WC run on CoCu (space group Cmmm, no. 65) (remark: doubtful: it includes the strain energy of another functional's geometry) finished: E_f = 0.20 eV atom⁻¹
DFT-LDA run on Na3AsS4 (space group P-421c, no. 114), external pressure of 3 GPa finished: average volume per atom = 18.6 Å3/atom
PET-OMat-S (machine-learned potential) run on In2PSb (space group R-3m, no. 166), under biaxial strain of +3% in the (0001) plane, other dimensions fixed finished: E(ε) − E(0) = 15.33 meV per atom, mean in-plane stress (negative in compression) = 3.037 GPa
DFT (PBEsol) run on Mn2SbPb (space group P-6m2, no. 187), (0001) biaxial strain, ε = -1% finished: calculated band gap = 0.00 eV
GFN1-xTB (tight binding) run on SnSi2Ge3 (space group Cm, no. 8), Cm atomic arrangement finished: average volume per atom = 24.5 Å3/atom
DFT (PBE) run on SiC7 (space group P-43m, no. 215), (001) biaxial strain, ε = +1.6% (remark: without LO-TO splitting) finished: highest phonon wavenumber at q = 0 (without LO–TO splitting) = 1186 cm⁻¹
DFT-LDA run on CO2 (space group Fd-3m) (remark: without LO-TO splitting) finished: highest phonon wavenumber at q = 0 (without LO–TO splitting) = 1405 cm⁻¹; vs experimental value: CO2 (alpha-CO2 (cubic), Pa-3): highest zone-centre phonon = 2344 cm⁻¹ (film, 65 K, infrared transmission spectroscopy)
DFT (PBE) run on willemite-II Si3N4 (space group I-43d), +1.5% biaxial strain in the (111) plane finished: lattice parameter a = 6.543 Å, D_calc = 3.328 g/cm³, average distance from each atom to its closest neighbor = 1.765 Å, minimum first-shell distance around N = 1.763 Å, maximum distance from N to its first-shell neighbors = 1.778 Å, out-of-plane strain ε_⊥ for the (111) orientation = -0.604 %; vs experimental value: unstrained Si3N4 (amorphous): density = 3.1 g/cm³